DFT results

We ran HSE on Al4NAs3 (space group Amm2) (+2% biaxial strain in the (010) plane) and found that its lowest optical phonon frequency at Γ (imaginary shown as negative) is -129.6 1/cm.
When PtAl4 (space group R-3m) is calculated with EAM (force field) (remark: doubtful: it relaxed to a cell whose proportions differ from the given one's by over 8%), the mean atomic volume is 16 A^3/atom.
When Y2ScAg3O6 (space group C2/m) is calculated with vdW-DF2 (remark: doubtful: it includes the strain energy of another functional's geometry), the formation energy is -2.6 eV/atom.
We ran r²SCAN on LiLuTe2 (space group P3m1) and found that its mean atomic volume is 30 A^3/atom.
We ran GW (G₀W₀@PBE) on MgGeN2 (magnesium germanium nitride) (space group R-3m) (under uniaxial strain of +1% in the [11-20] direction) and found that its theoretical minimum direct band gap is 4.085 eV. When MgGeN2 (Pna21) is measured, the band gap is 4.28 eV (film, optical transmittance).
When GaCl (gallium monochloride) (space group C2/m) (under +3.6% shear between [100] and [010]) is calculated with r²SCAN+D3(BJ) (remark: without LO-TO splitting), the top zone-centre optical mode is 321 1/cm.
We ran PET-OMat-S (machine-learned potential) on Mg2CdSc6Hg3 (space group Cmmm) and found that its formation energy is -0.3 eV/atom.
We ran DFT-LDA on Cs2MoF5 (space group P4/mmm) (remark: not the ground state) and found that its mean atomic volume is 20 A^3/atom.
We ran rSCAN on NiAl7 (space group Fm-3m) (remark: doubtful: the k-mesh, or the interpolation on it, may be too coarse) and found that its near-Fermi-level density of states (DOS, window half-width ≈ 0.2 eV) is 0.452 states/eV per atom.
We ran r²SCAN+rVV10 on Mg2CoCu3 (space group R-3m) and found that its near-Fermi-level density of states (DOS, window half-width ≈ 0.4 eV) is 0.842 states/eV per atom.
When LaGa3Al4 (space group P4/mmm) is calculated with DFT-LDA, the near-Fermi-level density of states (DOS, window half-width ≈ 0.2 eV) is 0.408 states/eV per atom.
When K2BaCd2O4 (space group C2/m) is calculated with HSE, the mean atomic volume is 20 A^3/atom.
We ran GGA-PBEsol on YPdAs (space group P-6m2) and found that its Debye temperature (elastic) is 301.9 K.
When Sc3Au2Pt (space group P4/mmm) is calculated with GGA-PBEsol (remark: without LO-TO splitting), the top zone-centre optical mode is 252 1/cm.
When Zr5Nb3Pd2 (space group Amm2) is calculated with HSE (remark: doubtful: it relaxed to a cell whose proportions differ from the given one's by over 8%), the theoretical bandgap is 0.0 eV.
When Lu2In2S (space group R-3m) is calculated with HSE, the near-Fermi-level density of states (DOS, window half-width ≈ 0.2 eV) is 0.443 states/eV per atom.
We ran r²SCAN+rVV10 on Sb2Se2Te (space group R-3m) and found that its mean atomic volume is 29 A^3/atom. In the lab, Sb2Se2Te (R3m) shows a volume of 28.79 Å³/atom (diffraction).
When Na8Se3S (space group Pm-3m) is calculated with r²SCAN, the formation energy is -1.3 eV/atom.
When LaScCu2Ga2 (space group P-3m1) (under 3 GPa) is calculated with HSE, the mean atomic volume is 19 A^3/atom.
When Lu2InSn3O6 (space group C2/m) is calculated with HISS, the mean atomic volume is 16 A^3/atom.
We ran GGA-PBEsol on TiRu2Sb (space group P4/mmm) and found that its incompressibility is 220 GPa.
When V3Al4 (space group Immm) is calculated with AM05, the near-Fermi-level density of states (DOS, window half-width ≈ 0.2 eV) is 0.797 states/eV per atom.
When Cd4SSe3 (space group R3m) is calculated with PET-MAD-S 1.6 (machine-learned potential), the mean atomic volume is 28 A^3/atom.
We ran r²SCAN on CaAg2As2 (space group I4/mmm) and found that its bulk resistivity × MFP, c direction is 14.28 10⁻¹⁶ Ω m².
When In2GaN3 (space group P-3m1) (under uniaxial strain of -1.5% in the [0001] direction) is calculated with GGA-PBEsol (remark: without LO-TO splitting), the top zone-centre optical mode is 564 1/cm.
When Ba2Ca2ZnCdS6 (space group Amm2) is calculated with r²SCAN, the formation energy is -1.9 eV/atom.
We ran r²SCAN on MgTi2Au3 (space group P4/mmm) and found that its formation energy is -0.5 eV/atom.
We ran r²SCAN+D3(BJ) on NbVMo2Se8 (space group Pmm2) and found that its mean atomic volume is 21 A^3/atom.
When MgZnLa4N4 (space group Cmmm) is calculated with HSE, the mean atomic volume is 19 A^3/atom.
We ran GGA-PBEsol on K2NiF4-type Sr2MnO4 (+1.2% (100) biaxial strain) (remark: not the ground state) and found that its near-Fermi-level density of states (DOS, window half-width ≈ 0.2 eV) is 0.177 states/eV per atom, its spin polarization P close to the Fermi level is 99.91 %, its largest atomic spin magnetic moment is 2.434 μB, its E_strain is 3.110 meV atom⁻¹ and its mean in-plane normal stress in the tension-positive convention is 3.227 GPa. When unstrained Sr2MnO4 (K2NiF4 type, I4/mmm) is measured, the ordered moment is 2.42 μB (for Mn, along c, neutron diffraction).
We ran DFT-LDA on ScCoFeGe2 (space group I-4m2) (-1.5% (001) biaxial strain) and found that its lowest optical phonon frequency at Γ (imaginary shown as negative) is 145.7 1/cm.
When Zn2CdTe3 (space group Cmc21) is calculated with GGA-PBEsol, the transverse wave speed cT in a polycrystalline solid is 1.841 km s⁻¹ and the Debye temperature (elastic) is 197.9 K.